Calculations on a (11-20)-oriented RbLiPdF6 surface (P312) (5.2 Å slab) with hybrid DFT (HSE06) yield a theoretical smallest direct gap of 2.175 eV.

With hybrid DFT (HSE06), we obtain for a film with its surfaces parallel to the (11-20) planes of TiRhGe (~9 Å thick, indexed on the ordered crystal's axes, outermost Rh replaced by Ir) a theoretical band gap of 0.00 eV.

With hybrid DFT (HSE06), we obtain for Sn substituting for Sb (site 5 of 5) in Ga5AlPSb5 (P1) (1 in 10) a theoretical gap between filled and empty levels of 0.000 eV.

With HSEsol, we obtain for a (100)-oriented Cs2PbCl2At2 surface (I4/mmm) (14.1 Å slab) a theoretical band gap of 2.98 eV.

With DFT (r2SCAN), we obtain for substitutional Hf on the Ta site (Hf(Ta)) in Zr3Ta2C5 (C2/m) (site fraction 1/6) a substitution energy of -0.74 eV.

With DFT-PBEsol, we obtain for the (110) surface of Mn2Fe (C2/m) (11.7 Å film) (remark: doubtful) a net magnetic moment of 0.13 μB/atom.

With HISS, we obtain for a (10-10)-oriented Rb2LiCrBr6 surface (P-3m1) (18.9 Å slab) a largest spin moment on one atom of 3.051 μB.

Calculations on a (010)-oriented Mn2Co3Si surface (Cmmm) (11.9 Å slab) with DFT (r2SCAN) yield a surface energy of 2.05 J/m2.

With r2SCAN+D4, we obtain for As substituting for S in LiLuS2 (R-3m) (1 in 14) a net spin moment of the cell of 1 μB and a largest spin moment on one atom of 0.465 μB.

With r2SCAN-L, we obtain for a (100)-oriented ZnO surface (Pnma) (8.5 Å slab) an electron affinity of 4.35 eV. When ZnO (P63mc) is measured, the electron affinity is 4.35 eV (approximate).

Calculations on substitutional Hg on the In site (Hg(In)) (next to 1 P and 3 Sb) in In3Ga3PSb5 (Cm) (site fraction 1/9) with DFT-PBEsol yield a substitution energy of 0.57 eV.

Calculations on CsMnBr3 (P63/mmc) with hybrid DFT (HSE06) (remark: not the ground state) yield a volume of 34.6 Å³/atom. Experiment gives it a volume of 32.76 Å³/atom (diffraction).

With HSE06@PBE, we obtain for a 2D form of ordered In0.5Ga0.5Se (P3m1) (3 layers thick) a theoretical band gap of 1.56 eV.

With DFT (r2SCAN), we obtain for a film with its surfaces parallel to the (100) planes of Na4InBr5 (approx. thickness: 14 Å, orientation: {310} (parent cubic basis), substitution: Li for outermost Na) an electron affinity of 1.97 eV.

Calculations on a (10-11)-oriented Na2Li2PbSb2 surface (R-3m) (8.4 Å slab) with PBEsol+D3(BJ) (remark: doubtful: it includes the strain energy of another functional's geometry) yield a surface energy of 0.75 J/m2.

With DFT (r2SCAN), we obtain for a film with its surfaces parallel to the (010) planes of SrWO4 (thickness t ≈ 12 Å (ordered-cell indices)) an ionization energy of 7.03 eV.